Computed values

Within MS-B86bl, RbGeSbBr6 (P312) is found to have a formation energy from the elements of -0.85 eV per atom. Within r²SCAN, LiCaCoH6 (F-43m) ((110)-plane biaxial strain: -2%) is found to have a strain-induced change in total energy of 2.162 meV per atom and an average in-plane stress (tensile positive) of -2.094 GPa. NiAuSn (I4/mmm) was studied in HSE (remark: without LO-TO splitting), where its top zone-centre optical mode equals 198 cm⁻¹. Cs2ZnCl3F2 (Amm2) was studied in HSE, where its electronic DOS in a window of about ±0.4 eV centered on the Fermi energy equals 0.486 states/eV per atom and its ω_max(Γ) of the simulation cell equals 397.7 cm⁻¹. SrPb2Br5Cl (Cm) was studied in SCAN+rVV10, where its calculated lowest direct bandgap equals 3.682 eV. Within PET-OMat-S (machine-learned potential), Hf2GaN (P6_3/mmc) is found to have a second-order elastic constant C44 of 110.4 GPa, a ν_H of 0.247, a polycrystalline longitudinal sound velocity of 4.889 km s⁻¹, a v_t (polycrystal) of 2.835 km s⁻¹ and a Debye characteristic temperature from elastic data of 375.1 K. InGaP2 (P3m1) (uniaxial strain ε = -2.25% along [1-100]) was studied in GFN1-xTB (tight binding), where its atomic volume equals 23.9 A^3/atom. Within HSE, Ca2BiSbO6 (R-3) (keeping the Ba2BiSbO6 lattice) is found to have a calculated energy gap of 3.32 eV. Experimentally, unstrained MoP (P-6m2) has a highest zone-centre phonon of 409 cm⁻¹ (single crystal, Raman at room temperature). hexagonal molybdenum phosphide (ε_biax = +3% in the (11-20) plane, all other strains zero) was studied in GGA-PBEsol (remark: without LO-TO splitting), where its top zone-centre optical mode equals 376 cm⁻¹. Within GGA-PBEsol, Pd7Tl (I4/mmm) is found to have an electronic DOS in a window of about ±0.2 eV centered on the Fermi energy of 1.370 states/eV per atom, a G_Hill of 46.47 GPa, a Hill Young's modulus E_H of 128.6 GPa, a second-order elastic constant C11 of 215.2 GPa, a second-order elastic constant C12 of 172.2 GPa and a second-order elastic constant C13 of 166.3 GPa. Within PET-OMAD-S+D3(BJ) (machine-learned potential), zirconium(IV) sulfide (R-3m) ((0001)-plane biaxial strain: -1%) is found to have a strain-induced change in total energy of 2.077 meV per atom and an average in-plane stress (tensile positive) of -1.669 GPa. TiMnCoSn (F-43m) ((001)-plane biaxial strain: -1.5%) was studied in r2SCAN-L, where its atomic volume equals 13.5 A^3/atom.